DFT results

According to DFT-PBE, WC-type vanadium mononitride(11-20) surface (6.9 Å thick) has a WF of 4.09 eV. In experiments on VN (Fm-3m), the work function is 2.75 eV (thermionic emission). According to DFT-PBE, SnPtS2Se2 [C2/m] has a computed energy band gap of 0.00 eV. According to DFT-PBE, a neutral Se vacancy (site 2 of 4) in TiPtSe4 [P-3m1] (36-atom cell) has a near-Fermi-level density of states (DOS, window half-width ≈ 0.4 eV) of 0.329 states/eV per atom. According to DFT-PBEsol, P substituting for C (site 3 of 5) in SnSi4C5 [Cm] (1 in 15) has a lattice constant a of 10.67 Å, a cell length b of 3.191 Å, a cell parameter along the c axis of 7.891 Å, an average distance from the dopant site to its 2 nearest neighbors of 2.166 Å and a change in average atomic volume of 3.397 %. At the DFT-r2SCAN level, In2Al8P5Sb5 [Cm] shows a lattice constant a of 21.73 Å, a cell length b of 4.161 Å, a cell parameter along the c axis of 11.76 Å, a theoretical density of 3.926 g cm⁻³, a mean nearest-neighbour distance of 2.472 Å and a conventional unit cell angle β of 105.8 °. According to DFT (LDA), a (001) thin film of ZrNi (≈8 Å thick, Ni → Pt substitution at the outermost Ni sites) has a WF of 4.08 eV. At the DFT-PBEsol level, K2MgZnF6 [Fm-3m] shows an incompressibility of 76 GPa. At the DFT-PBE level, Ir4C [Pm-3m] shows a theoretical density of 19.17 g cm⁻³, a mean nearest-neighbour distance of 2.206 Å, a lattice constant a of 4.074 Å and an avg. distance from Ir to its 2 NNs of 2.248 Å. At the PET-OMat-S (machine-learned potential) level, Al3InN4 [C2/m] shows a volume per atom of 9.6 A^3/atom. According to HSEsol, ZnO (zinc(II) oxide) has a computed width of the largest electronic gap close to E_F of 2.307 eV and a computed HOMO-LUMO gap of 2.307 eV. Experimentally, it has a band gap of 3.2 eV (300 K). At the DFT-PBE level, a neutral Zr-on-Ti antisite (site 2 of 2) in HfZrTi2S8 [P3m1] (36-atom cell) shows a computed HOMO-LUMO gap of 0.100 eV. At the DFT-PBE level, neutral Zr_Ga in Zr2Ga [I4/mcm] (24-atom supercell, Zr-rich conditions) (remark: doubtful: it includes the strain energy of another functional's geometry) shows an E_f of 0.69 eV. At the DFT-PBE level, MgCuAl2(001) surface [Cmcm] (14.1 Å thick) shows a WF of 4.28 eV. At the PET-OMat-S (machine-learned potential) level, Sb_W in NbWSe4 [P-6m2] (1 in every 4 substituted) (remark: doubtful: it includes the strain energy of another functional's geometry) shows a ΔE_sub of 3.55 eV. At the MS2 level, a sheet of WSSe [R3m] (1 layer) (remark: doubtful) shows an IP of 5.90 eV. According to DFT-PBEsol, NaLiTa2O6 [R3] (remark: doubtful) has a hole effective mass (harmonic mean over directions) of 2.192 m0. According to DFT-PBEsol, neutral Va_Ga (6-fold site) in GaAlO3 [R3m] (40-atom simulation cell) has a computed width of the largest electronic gap close to E_F of 2.239 eV and a computed HOMO-LUMO gap of 0.000 eV. In the lab, GaAlO3 (alloy, R-3c) shows a band gap of 6.45 eV (film, XPS energy-loss onset). According to DFT-PBEsol, PbSiO3 [Pm-3m] (remark: doubtful) has a theoretical density of 9.200 g cm⁻³. In experiments on PbSiO3 (phase not stated), the density is 6.49 g/cm³ (298 K). At the DFT-r2SCAN level, neutral Ir_Si (5-fold site) in LaIrSi3 [I4mm] (25-atom cell, chemical potentials of the pure elements) shows an E_f of -0.38 eV. According to PW91, Mo_Ta (site 3 of 3) in Ta5NbC6 [Pmmm] (x_Mo = 10%) has a near-Fermi-level density of states (DOS, window half-width ≈ 0.4 eV) of 0.339 states/eV per atom. At the DFT (LDA) level, rhombohedral chromium trichloride shows a largest atomic spin magnetic moment of 2.737 μ_B. Experiment gives it an ordered moment of 2.86 μB (for Cr, at 5.5 K, by neutron diffraction, on a single crystal). According to vdW-DF-C09, Ni2InSn(110) surface [Fm-3m] (6.7 Å thick) has a near-Fermi-level density of states (DOS, window half-width ≈ 0.2 eV) of 0.587 states/eV per atom. According to DFT-PBE, GaAl(010) surface [Cm] (8.9 Å thick) (remark: doubtful: it includes the strain energy of another functional's geometry) has a specific surface energy of 0.69 J m⁻². At the DFT-PBEsol level, YFe2B2 [I4/mmm] shows a computed energy band gap of 0.00 eV.